{"compound": "(112̄0) CuPt-ordered InAs₀.₅Sb₀.₅ surface", "space_group": "R3m", "system": "thickness t = 8.9 Å", "method": "r2SCAN meta-GGA", "calculated smallest valence-to-conduction band gap at the same k-point [eV]": 1.004, "observed": "InAs0.5Sb0.5 (alloy, zinc blende, F-43m): band gap = 0.11 eV (film, 5 K, magneto-infrared transmission)"}
{"compound": "wurtzite AlSb", "method": "PBE0@PBE", "calculated smallest valence-to-conduction band gap at the same k-point [eV]": 2.210, "observed": "AlSb (F-43m): smallest direct gap = 2.22 eV (300 K, optical)"}
{"compound": "(112̄0) InAlO₃ surface", "space_group": "R3c", "system": "thickness t = 10.3 Å", "method": "optB88-vdW", "calculated smallest valence-to-conduction band gap at the same k-point [eV]": 1.887}
{"compound": "(010) SnGe₂Te₃ surface", "space_group": "Cm", "system": "thickness t = 8.6 Å", "method": "HSE06@PBE", "calculated smallest valence-to-conduction band gap at the same k-point [eV]": 1.023}
{"compound": "BN", "space_group": "P6̄m2", "method": "rVV10", "calculated smallest valence-to-conduction band gap at the same k-point [eV]": 4.441, "observed": "BN (hexagonal (layered), P63/mmc): smallest direct gap = 6.42 eV (film, 300 K, photocurrent excitation spectroscopy)"}
{"compound": "(001) SrI₂ surface", "space_group": "Pnma", "system": "thickness t = 8.5 Å", "method": "PBE0@PBE", "calculated smallest valence-to-conduction band gap at the same k-point [eV]": 4.049}
{"compound": "(010) Ge₂N₂O surface", "space_group": "Cmc2₁", "system": "thickness t = 8.8 Å", "method": "HSE06@PBE", "calculated smallest valence-to-conduction band gap at the same k-point [eV]": 2.776}
{"compound": "AlN", "space_group": "Fm3̄m", "method": "HSE06@PBE", "calculated smallest valence-to-conduction band gap at the same k-point [eV]": 7.249, "observed": "AlN (F-43m): smallest direct gap = 5.93 eV (film, spectroscopic ellipsometry)"}
{"compound": "MoSSe", "space_group": "P6₃mc", "method": "HSEsol", "calculated smallest valence-to-conduction band gap at the same k-point [eV]": 2.183}
{"compound": "ordered InSe₀.₅S₀.₅", "space_group": "P3m1", "method": "PBE+D3(BJ)", "calculated smallest valence-to-conduction band gap at the same k-point [eV]": 0.515}
{"compound": "ordered Ga₀.₅Al₀.₅Sb", "space_group": "R3m", "method": "PBE+D3(BJ)", "calculated smallest valence-to-conduction band gap at the same k-point [eV]": 0.391}
{"compound": "WSeTe", "space_group": "R3m", "system": "nanosheet, 2 layers thick", "method": "B3LYP", "calculated smallest valence-to-conduction band gap at the same k-point [eV]": 1.786}
{"compound": "rock-salt ZnO", "space_group": "Fm-3m", "system": "(001) surface, 10.8 Å film", "method": "HSE06@PBE", "calculated smallest valence-to-conduction band gap at the same k-point [eV]": 3.470, "observed": "bulk ZnO (wurtzite, P63mc): band gap = 3.44 eV (low temperature)"}
{"compound": "(112̄0) ordered Mg₀.₅Zn₀.₅O surface", "space_group": "R3m", "system": "thickness t = 4.9 Å", "method": "HSE06@PBE", "calculated smallest valence-to-conduction band gap at the same k-point [eV]": 3.923, "observed": "Mg0.5Zn0.5O (alloy, P63mc): band gap = 4.5 eV (film)"}
{"compound": "(010) In₂AlP₃ surface", "space_group": "Imm2", "system": "thickness t = 12.2 Å", "method": "HSE06@PBE", "calculated smallest valence-to-conduction band gap at the same k-point [eV]": 2.302}
{"compound": "(100) ordered In₂S₂.₅Se₀.₅ surface", "space_group": "C2", "system": "thickness t = 9.7 Å", "method": "GGA-PBE", "calculated smallest valence-to-conduction band gap at the same k-point [eV]": 0.866}
{"compound": "ZrGeTe₄", "space_group": "Cmc2₁", "method": "HSE06@PBE", "calculated smallest valence-to-conduction band gap at the same k-point [eV]": 1.008}
{"compound": "(112̄0) ordered Ga₀.₅Al₀.₅BN₂ surface", "space_group": "P3m1", "system": "thickness t = 7.2 Å", "method": "HSE06@PBE", "calculated smallest valence-to-conduction band gap at the same k-point [eV]": 3.294}
{"compound": "(010) Ca₂Ge surface", "space_group": "Pnma", "system": "thickness t = 7.2 Å", "method": "HSE06 hybrid DFT", "calculated smallest valence-to-conduction band gap at the same k-point [eV]": 0.399}
{"compound": "zinc-blende GaP", "space_group": "F-43m", "system": "(110) surface, 9.6 Å film", "method": "MS2", "calculated smallest valence-to-conduction band gap at the same k-point [eV]": 1.801, "observed": "bulk GaP (F-43m): smallest direct gap = 2.88 eV"}
{"compound": "CdZnO2", "space_group": "R3m", "method": "HSE06 hybrid DFT", "calculated smallest valence-to-conduction band gap at the same k-point [eV]": 1.389}
{"compound": "ordered GaP₀.₅Sb₀.₅", "system": "(112̄0)-oriented film, thickness ≈ 8 Å, As substituted for the outermost Sb", "method": "HSEsol", "calculated smallest valence-to-conduction band gap at the same k-point [eV]": 1.938}
{"compound": "(112̄0) ordered CdS₀.₇₅Te₀.₂₅ surface", "space_group": "R3̄m", "system": "thickness t = 7.8 Å", "method": "GGA-PBEsol", "calculated smallest valence-to-conduction band gap at the same k-point [eV]": 0.211}
{"compound": "(110) HfSiO₄ surface", "space_group": "I4₁/amd", "system": "thickness t = 4.7 Å", "method": "HSE06@PBE", "calculated smallest valence-to-conduction band gap at the same k-point [eV]": 5.703}